crystal & symmetry & system & measured & method & remark & result \\
\hline
TeO2 & Ima2 & - & TeO2 (P41212): highest zone-centre phonon = 786 cm⁻¹ (at 85 K, by Raman scattering, on a single crystal) & GGA-PBEsol & without LO-TO splitting & top zone-centre optical mode 754 cm⁻¹ \\
Sn5Pb3Si2 & Cm & - & - & PET-MAD-S 1.6 (machine-learned potential) & without LO-TO splitting & top zone-centre optical mode 317 cm⁻¹ \\
Mn2RhB2 & Cmmm & - & - & vdW-DF-cx & - & mean density of states in a window of roughly ±0.2 eV centred on E_F 0.682 states/eV per atom; spin polarization near the Fermi level -11.90 %; highest spin moment of any atom 2.553 Bohr magnetons \\
HfNb2Si6 & C222 & - & - & MS2 & - & mean density of states in a window of roughly ±0.2 eV centred on E_F 0.222 states/eV per atom \\
Ga4Al3N5P2 & Cm & - & - & HSE06 & - & m_h* (harmonic average over directions) 0.370 m0 \\
Al3AsSb2 & Imm2 & at 1.5 GPa & - & r²SCAN & - & lattice parameter along the a axis 4.221 Å; lattice parameter b 12.66 Å; lattice constant c 5.960 Å; theoretical density 4.164 g/cc; avg. NN distance r_NN 2.519 Å; shortest bond length from As to its first coordination sphere 2.450 Å \\
BeCd3Te4 & P-43m & - & - & SCAN & doubtful: it includes the strain energy of another functional's geometry & enthalpy of formation -0.44 eV per atom \\
MnCo5Pt2 & I4/mmm & - & - & r²SCAN & without LO-TO splitting & top zone-centre optical mode 288 cm⁻¹ \\